First-principles data

PBEsol gives SnGeSi2O8 [P1, no. 1] (+2.4% biaxial strain parallel to (001)) a calculated band gap of 3.18 eV.
HSE06 gives SrBaHf2O6 [Cmmm, no. 65] (in the SrBaTi2O6 lattice) a calculated band gap of 5.37 eV.
TPSS predicts that Hg3SSeTe [P3m1, no. 156] has a calculated band gap of 0.00 eV.
GW (G₀W₀@PBE) gives ordered GaP0.5Sb0.5 [P-4m2, no. 115] a calculated band gap of 0.61 eV.
HSEsol gives Y2AlN3 [C2/m] a calculated band gap of 1.55 eV.
r2SCANh predicts that Hf2ZrS3Se3 [P3m1, no. 156] (-1.5% biaxial strain parallel to (0001)) has a calculated band gap of 0.75 eV.
LDA predicts that gallium nitride (GaN) [P63/mmc, no. 194] has a calculated band gap of 1.54 eV. Experimentally, GaN (P63mc) has a band gap of 3.44 eV (direct).
revPBE predicts that CuInPI [I212121, no. 24] (shear strain of +3% between the [010] and [001] directions) has a calculated band gap of 0.35 eV.
HSE06@PBE predicts that cubic lanthanum aluminate (-1.5% [111] uniaxial strain) has a calculated band gap of 5.15 eV. Experiment gives unstrained LaAlO3 (perovskite, R-3c) a band gap of 5.6 eV.
PBEsol gives Ga4C [P-43m] (at 8 GPa) a calculated band gap of 0.00 eV.
r2SCANh gives GeSiO4 [P63] a calculated band gap of 5.86 eV.
HSEsol predicts that Ba3Ti2SnO9 [Cmmm, no. 65] has a calculated band gap of 3.74 eV.
HSE06 predicts that PbSnTe2 [R-3m, no. 166] has a calculated band gap of 0.61 eV.
LDA predicts that beta-silver bismuth selenide (+1.5% [0001] uniaxial strain) (remark: doubtful: the gap is so narrow that the bands may be crossed or inverted) has a calculated band gap of 0.09 eV. Measurements on unstrained AgBiSe2 (P-3m1) find a band gap of 0.6 eV (at an unstated temperature).
optB88-vdW predicts that AgBa3N [P63/mmc, no. 194] has a calculated band gap of 0.00 eV.
HSE06 gives a sheet of manganese(II) chloride (MnCl2) a calculated band gap of 4.75 eV.
PBEsol predicts that Ag3NaS2 [Ibam] has a calculated band gap of 1.52 eV.
HSE06 predicts that ilmenite-type manganese metastannate (remark: doubtful: the step to a band edge, which was taken from another method's bands, may not hold here) has a calculated band gap of 2.16 eV.
r2SCAN+rVV10 gives W4S3Se4Te [Cm, no. 8] (+0.8% [010] uniaxial strain) a calculated band gap of 0.91 eV.
GW (G₀W₀@PBE) gives rocksalt magnesium sulfide [Fm-3m, no. 225] (+2.25% biaxial strain parallel to (111)) a calculated band gap of 3.96 eV.
HSE06@PBE gives HfZr3O8 [P-4m2] (+3.6% shear strain between [110] and [001]) a calculated band gap of 6.18 eV.
r²SCAN gives ordered Mg0.5Hg0.5S [R3m, no. 160] (+3% biaxial strain parallel to (0001)) (remark: doubtful) a calculated band gap of 0.98 eV.
HSEsol gives TiSnSi2O8 [Pmmn, no. 59] a calculated band gap of 3.46 eV.
r²SCAN gives tin monophosphide (SnP) [F-43m, no. 216] a calculated band gap of 0.00 eV.